- carbon (R-3m, No. 166), sheet, N = 5 layers: HSEsol (remark: doubtful) work function 4.42 eV [experiment: C (P63/mmc): work function = 4.8 eV (film, 7 layers, Kelvin probe force microscopy in ultra-high vacuum)]
- ZrTiSi2, (100) film, about 7 Å thick (on the ordered crystal's own axes), with W for the outermost Ti: DFT (r2SCAN) work function 4.02 eV
- ThGeTe (I4/mmm, No. 139), (100) face, 6.3-Å-thick slab: DFT (r2SCAN) (remark: doubtful: the cells may differ in a second way, such as a distortion that only some of them made, so their differences needn't come from the stated change) work function 4.11 eV
- dhcp cobalt (P6_3/mmc, No. 194), (10-10) face, 8.6-Å-thick slab: RPBE magnetic moment 1.72 μB/atom
- TaSi4C5 (P3m1, No. 156), neutral V_Si (site 1 of 4), supercell of 40 atoms: DFT-PBE density of states within about 0.4 eV of the Fermi level 0.247 states/eV per atom
- Al6P5As (P-4m2, No. 115), neutral P_As, 48-atom supercell, referenced to the pure elements: PET-OMAD-S (machine-learned potential) formation energy -0.30 eV
- TaNbCN (P3m1, No. 156), H_N, H doping level: 25%: DFT-PBE lattice constant a 3.003 Å, lattice constant c 5.792 Å, mean distance from the doped site to its 6 nearest neighbours 2.304 Å, change in volume per atom 0.560 %
- Cs2NaFeF6 (Fm-3m), (110) surface, 9.2 Å film: DFT-PBEsol calculated band gap 0.88 eV
- GeSiN2O (P2_1, No. 4): r2SCAN+D3(BJ) (remark: doubtful: it includes the strain energy of another functional's geometry) formation energy -1.22 eV/atom
- cadmium chloride (P-4m2, No. 115), sheet, 1-layer: r2SCAN+rVV10 electron affinity 4.04 eV
- lanthanum yttrium aluminum oxide (LaYAl2O6) (R32, No. 155), Mg_Al, 1-in-8 replacement: DFT-PBEsol calculated widest gap near the Fermi level 4.607 eV, calculated gap between filled and empty levels 0.000 eV
- cobalt nickel silicide (CoNi3Si4) (Pm, No. 6), neutral V_Ni (site 1 of 3), 32-atom supercell, referenced to the pure elements: AM05 (remark: doubtful: it includes the strain energy of another functional's geometry) formation energy 2.27 eV